First-principles data

| Compound | Space group | System | Theory | Remark | Result | experiment |
|---|---|---|---|---|---|---|
| hexagonal AgYbGe | P-62m | - | PBE+D3 | - | bulk modulus 77 GPa | - |
| chalcopyrite InLiTe<sub>2</sub> | - | - | vdW-DF-cx | - | lattice constant a 6.486 Å; lattice constant c 12.628 Å | a = 6.398, c = 12.46 Å |
| cubic V<sub>3</sub>Si | - | - | DFT-HSE06 | - | bulk modulus 212 GPa | bulk modulus = 171 GPa (300 K) |
| hexagonal MnHoO<sub>3</sub> | P6<sub>3</sub>cm | - | DFT-PBEsol | - | energy of formation -2.73 eV/atom | - |
| orthorhombic InYBa<sub>2</sub>Te<sub>5</sub> | Cmc2<sub>1</sub> | - | DFT-PBE | - | volume 37.3 Å³/atom | volume = 35.49 Å³/atom (153 K, diffraction) |
| α-NiS | - | - | PBE+D3 | D3 may have made this false | volume 12.9 Å³/atom | volume = 13.71 Å³/atom (300 K, diffraction) |
| chalcopyrite CuAlSe2 | I-42d | - | revTPSS | - | volume 21.6 Å³/atom | volume = 21.54 Å³/atom (diffraction) |
| B11 TiAu | P4/nmm | - | DFT-HSE06 | - | volume 16.7 Å³/atom | TiAu (Pm-3m): volume = 17.23 Å³/atom (diffraction) |
| IrAs3 | Im-3 | - | OFR2 | - | elastic constant C33 286 GPa; elastic constant C44 87.5 GPa; elastic constant C66 87.5 GPa | - |
| rock-salt MgO | - | geometry optimized with r2SCAN | DD-r2SCANH | - | computed least direct gap 8.63 eV | band gap = 7.8 eV (direct) |
| tetragonal ZrSiS | P4/nmm | - | vdW-DF2 | without LO-TO splitting | top optical phonon 319 cm-1 | highest zone-centre phonon = 347 cm⁻¹ (tetragonal PbFCl-type, single crystal, 300 K, Raman spectroscopy) |
| monoclinic Sn<sub>2</sub>P<sub>2</sub>S<sub>6</sub> | Pc | - | revPBE+D3 | - | energy of formation -0.42 eV/atom | - |